DFT results

TiO₂ (anatase) by r2SCAN meta-GGA -> electron effective mass 0.64 mₑ; vs experiment: electron mass 1 m_e (anatase, approximate)
rock-salt LiH by PBE+D2 -> theoretical energy gap 2.8 eV
orthorhombic RuNiSi₂ in Pmn2₁ by PET-OMat-S (machine-learned potential) -> modulus of rigidity (Hill average) 96.27 GPa, E_Hill 247.2 GPa, VRH Poisson's ratio 0.284, longitudinal sound velocity v_l (polycrystalline) 6.793 km/s, S-wave velocity of the polycrystalline material 3.734 km/s, Debye temperature (elastic) 527.2 K
trigonal Mg₃Zn₂CdS₃Se₃ in P31m, -2.4% uniaxial strain along [0001] by HSE06@PBE -> theoretical energy gap 2.9 eV
orthorhombic ordered Ti₁.₅Hf₁.₅N₄ in Imm2 by DFT (PBE) (remark: without LO-TO splitting) -> highest Γ-point phonon frequency 811 cm-1
orthorhombic Ta₂ZnSn in Pmmm, +1.6% biaxial strain in the (001) plane by DFT (PBE) (remark: doubtful) -> average Fermi velocity 4.376 10⁵ m/s
L12 Pt₃Ga by PBEsol+SOC -> mean density of states in a window of roughly ±0.2 eV centred on E_F 0.598 states/eV per atom, average Fermi velocity 3.390 10⁵ m/s
tetragonal Ba₂TiSnO₆ in P4/mmm, +2% biaxial strain in the (001) plane by rigid-ion Morse (force field) -> cell volume per atom 14 Å³ per atom
hexagonal ordered Hf₀.₅Zr₀.₅N in P6̄m2, +2.25% biaxial strain in the (10-10) plane by vdW-DF-C09 -> cell volume per atom 12 Å³ per atom
hexagonal NiPd in P6̄m2 by EAM (force field) (remark: without LO-TO splitting) -> highest Γ-point phonon frequency 248 cm-1
HfTiO4 in P21/c by r2SCAN+D3(BJ)-ATM -> ΔH_f -3.5 eV atom⁻¹; vs experiment: HfTiO4 (orthorhombic alpha-PbO2 type, disordered, Pbcn): formation enthalpy -2034 kJ/mol (powder, 298 K, oxide-melt solution calorimetry with tabulated oxide enthalpies)
beta-tridymite SiO2 in P63/mmc, +2.4% uniaxial strain along [11-20] by non-SCC DFTB (tight binding) -> E_strained − E_unstrained 4.408 meV per atom, σ (uniaxial, tension positive) 3.643 GPa
orthorhombic ZrNbSi₂ in Pmmm by DFT (PBE) -> cell volume per atom 17 Å³ per atom
orthorhombic Fe₃Mn₂Si₃ in Ibam by DFT (PBE) -> unit-cell parameter a 8.905 angstrom, lattice parameter b 8.989 angstrom, c-axis length 4.630 angstrom
tetragonal Pt₆ZnSn in P4/mmm, +2.4% uniaxial strain along [001] by DFT (PBEsol) -> mean density of states in a window of roughly ±0.2 eV centred on E_F 0.739 states/eV per atom, E_strained − E_unstrained 4.740 meV per atom, σ (uniaxial, tension positive) 4.139 GPa
tetragonal MnI₂ in P4/mmm by PBE+D3(BJ) (remark: not the ground state) -> net spin moment 1.6 μB per atom
tetragonal W₄VN₅ in I4/m, at 4.5 GPa by r2SCAN meta-GGA (remark: doubtful) -> net spin moment 0.2 μB per atom
orthorhombic NiCrO₄ in Cmcm, +0.8% biaxial strain in the (001) plane by MACE-MPA-0 (machine-learned potential) -> cell volume per atom 12 Å³ per atom; vs experiment: unstrained NiCrO4 (Cmcm): volume 11.51 Å³/atom (diffraction)
orthorhombic ordered Cs₀.₅K₀.₅Cl in Cmcm by r2SCAN meta-GGA (remark: doubtful) -> m_h* (harmonic average over directions) 2.637 mₑ
monoclinic Fe₃Pt₆Ni₂Ag in C2/m, -2.4% biaxial strain in the (010) plane by DFT (PBE) -> unit-cell parameter a 9.104 angstrom, lattice parameter b 5.667 angstrom, c-axis length 6.498 angstrom, crystallographic density D_x 15.50 g cm⁻³, avg. NN distance r_NN 2.621 angstrom, smallest first-neighbour distance of nickel 2.630 angstrom
GeSb₂Se₂Te₂, atomically thin sheet by HSEsol -> theoretical energy gap 0.8 eV
hexagonal SrMg₃ in P6₃/mmc, +2.25% biaxial strain in the (0001) plane, other dimensions held by DFT (PBEsol) -> mean density of states in a window of roughly ±0.2 eV centred on E_F 0.687 states/eV per atom, mean in-plane stress (negative in compression) 1.323 GPa
zinc-blende GaN by GW (G0W0@LDA) -> theoretical energy gap 3.3 eV; vs experiment: band gap 3.28 eV
rhombohedral ordered Cs₀.₅Li₀.₅NbO₃ in R3 by MACE-MPA-0+D3(BJ) (machine-learned potential) -> ΔH_f -2.6 eV atom⁻¹